Simulation summary

In5P3As2 (space group R3m), (11-20) surface, 4.3 Å film
functional: DFT (PBE)
calculated direct gap E_g,dir: 1.694 eV
experiment: In5P3As2 (alloy, F-43m): band gap = 0.93 eV (film, 4 K, photoluminescence)

YScN2 (space group P4/nmm)
functional: HSE06 hybrid DFT
calculated direct gap E_g,dir: 1.045 eV

Hf2ZrS3Se3 (space group Cm)
functional: PBE+D3(BJ)
calculated direct gap E_g,dir: 0.744 eV

Sc2GaN3 (space group P-3m1), (10-10) surface, 10.9 Å film
functional: HSE06 hybrid DFT
calculated direct gap E_g,dir: 2.133 eV

C2K2Pt (space group No. 164), (11-20)-oriented surface, 7.8 Å slab
functional: HSE06@PBE
calculated direct gap E_g,dir: 1.159 eV

Mg5S3Se2 (space group No. 160)
functional: DFT (PBE)
calculated direct gap E_g,dir: 2.674 eV

CdS2Zn (space group No. 160), (11-20)-oriented surface, 6.0 Å slab
functional: PBE+D3(BJ)
calculated direct gap E_g,dir: 2.206 eV

HfSe4Ti (space group No. 7), (010)-oriented surface, 6.5 Å slab
functional: WC
calculated direct gap E_g,dir: 1.022 eV

HP3-S2Si
functional: HSE06@PBE
calculated direct gap E_g,dir: 4.410 eV

hexagonal CdS, (10-10)-oriented surface, 7.3 Å slab
functional: DFT (PBE)
calculated direct gap E_g,dir: 1.616 eV
experiment: bulk CdS (P63mc): band gap = 2.42 eV (bulk)

O5Ta2 (space group No. 65), (010)-oriented surface, 6.5 Å slab
functional: WC
calculated direct gap E_g,dir: 2.673 eV
experiment: bulk O5Ta2 (Amm2): band gap = 4.0 eV (powder, diffuse reflectance)

rock-salt BaO (space group No. 225), (001)-oriented surface, 8.2 Å slab
functional: HSE06@PBE
calculated direct gap E_g,dir: 3.338 eV
experiment: bulk BaO (NaCl type, Fm-3m): smallest direct gap = 3.98 eV (single crystal, 2 K, direct gap at X point)

rutile O2Ti, (001)-oriented surface, 5.8 Å slab
functional: HSE06 hybrid DFT
calculated direct gap E_g,dir: 4.356 eV
experiment: bulk O2Ti (rutile, P42/mnm): smallest direct gap = 3.2 eV

GaInSTe (space group No. 31), (100)-oriented surface, 8.2 Å slab
functional: HSE06@PBE
calculated direct gap E_g,dir: 1.156 eV

Ag2BrI (space group No. 129), (100)-oriented surface, 6.4 Å slab
functional: HSE06@PBE
calculated direct gap E_g,dir: 1.454 eV

Mg2N4SiSn (space group No. 82), (100)-oriented surface, 4.7 Å slab
functional: WC
calculated direct gap E_g,dir: 0.871 eV